Computed values

AgInCuSn in Pm, biaxially strained by +2.4% in the (001) plane | PET-MAD-S 1.6 (machine-learned potential) | volume 20.3 Å³/atom
TiGeO4 in Pmmm | rigid-ion Morse (force field) | volume 9.9 Å³/atom
Hf3Ni in P6_3/mmc, pressure: 5 GPa | CHGNet 0.3.0 (machine-learned potential) | volume 18.2 Å³/atom
CuNi2O3 in C2/m, -0.8% uniaxial strain along [001] | GGA-PBEsol | volume 8.9 Å³/atom
HgInAlTe4 in I-4, +2.4% uniaxial strain along [110] | MACE-MPA-0 (machine-learned potential) | volume 35.8 Å³/atom
In2Ga5N7 in I-4m2 | SevenNet-0+D3(BJ) (machine-learned potential) | volume 12.6 Å³/atom
Ga2NAs in P3m1, biaxially strained by +2.4% in the (0001) plane | PET-MAD-S 1.6 (machine-learned potential) | volume 17.3 Å³/atom
CdSnTe3 in R3m, +1.5% uniaxial strain along [1-100] | GGA-PBE | volume 31.0 Å³/atom
SiWSe5 in I4mm | PET-OMAD-S (machine-learned potential) | volume 39.7 Å³/atom
TaMo2ReS8 in Pmm2, -0.5% biaxial strain in the (010) plane | PET-OMAD-S+D3(BJ) (machine-learned potential) | volume 16.4 Å³/atom
PbSn4S5 in I4/mmm, under uniaxial strain of +1% in the [001] direction | GGA-PBEsol | volume 24.2 Å³/atom
WMoN2 in P3m1, under uniaxial strain of -0.5% in the [11-20] direction | PET-OMAD-S (machine-learned potential) | volume 11.5 Å³/atom
MgZnO2 in P3m1, biaxially strained by +2.4% in the (0001) plane | RPBE | volume 12.9 Å³/atom
NaEu2AlP2 in Ibam | PBE+U | volume 26.0 Å³/atom
B2 NiMn, biaxially strained by +1% in the (001) plane | MEAM (force field) | volume 11.6 Å³/atom; vs expt.: unstrained NiMn (Pm-3m): volume = 13.23 Å³/atom (diffraction)
rock-salt TiN in Fm-3m, +1% uniaxial strain along [001] | GGA-PBEsol | volume 9.4 Å³/atom; vs expt.: unstrained TiN (Fm-3m): volume = 9.51 Å³/atom (diffraction)
layered perovskite Sr2MoO4, under uniaxial strain of +1.2% in the [100] direction | GGA-PBEsol | volume 13.9 Å³/atom
NaAgClBr in R3m, biaxially strained by +3% in the (0001) plane | GGA-PBEsol | volume 23.2 Å³/atom
Sc2GaN3 in I4/mmm | GGA-PBEsol | volume 10.7 Å³/atom
HfZrO4 in P-4m2, biaxially strained by +3% in the (100) plane | MACE-MPA-0 (machine-learned potential) | volume 11.9 Å³/atom
HfZr3Mo2N6 in P-3m1, biaxially strained by +0.5% in the (11-20) plane | PET-MAD-S 1.6 (machine-learned potential) | volume 11.7 Å³/atom
WMo3Ni4 in P-6m2 | MACE-MPA-0 (machine-learned potential) | volume 13.3 Å³/atom
Bi2TaPO8 in Cm | GGA-PBE | volume 12.6 Å³/atom
rocksalt TaC, under uniaxial strain of -0.75% in the [111] direction | PET-OMAD-S (machine-learned potential) | volume 10.9 Å³/atom; vs expt.: unstrained TaC (Fm-3m): volume = 11.04 Å³/atom (diffraction)